Simulation summary

[r²SCAN+D3] rocksalt quicklime: volume = 13.6 Å³ per atom [lab value: volume = 13.92 Å³/atom (298 K, diffraction)]